Computed values

AuCuCd₂Si₂ (F222, #22) was studied in DFT (PBEsol), where its crystal density equals 8.774 g cm⁻³, its average nearest-neighbor distance equals 2.652 Å, its cell parameter a equals 5.291 Å, its b lattice parameter equals 8.180 Å, its cell parameter along the c axis equals 9.471 Å and its average distance from the Cd site to its 13 nearest neighbors equals 2.993 Å.
Within SevenNet-0 (machine-learned potential), SnSiO4 (I41md) is found to have a frequency of the lowest Γ-point optical mode (negative values denote imaginary frequencies) of -153.2 cm⁻¹.
Within LDA+U, Pb2ZrTiO6 (P4/mmm) is found to have a calculated electronic band gap of 2.20 eV.
Within DFT (PBEsol), Pb₂HfNbO₆ (P4/mmm, #123) (ordering with P4/mmm symmetry, 67% of pairs unlike) is found to have a volume per atom of 13.6 Å3/atom.
Within r2SCAN meta-GGA, TaVO5 (Cmcm) is found to have a cell parameter a of 7.005 Å, a b lattice parameter of 8.953 Å, a cell parameter along the c axis of 7.081 Å, a crystal density of 4.665 g cm⁻³, an average nearest-neighbor distance of 1.810 Å and a shortest O–neighbor distance in the first coordination shell of 1.760 Å.
CsYCdSe3 (Cmcm) was studied in AM05, where its volume per atom equals 31.7 Å3/atom. Experiment gives it a volume of 30.91 Å³/atom (153 K, diffraction).
Within r2SCAN meta-GGA, La₂CoNi₇Zn₂ (P6̄m2, #187) (+1% (0001) biaxial strain) is found to have a net magnetization of 0.19 μB per atom.
HfSSe (R3m, #160) (uniaxial strain ∥ [11̄00]: -2.4%) was studied in r2SCAN+D3(BJ), where its calculated electronic band gap equals 0.54 eV.
Within mBJ, Li₂TaNbO₆ (R3̄, #148) (-1% (0001) biaxial strain) is found to have an orientationally averaged effective hole mass (harmonic average) of 2.286 m_0.
TiCSi2O8 (P3) was studied in DFT (PBE) (remark: doubtful), where its me* equals 3.41 m_0.
SmLaRh2Ni2 (Imm2) was studied in DFT (PBEsol), where its volume per atom equals 16.6 Å3/atom.
Within optB88-vdW, MoSiC₂ (P6₃mc, #186) is found to have a near-Fermi-level density of states (DOS, window half-width ≈ 0.2 eV) of 0.351 states/eV per atom.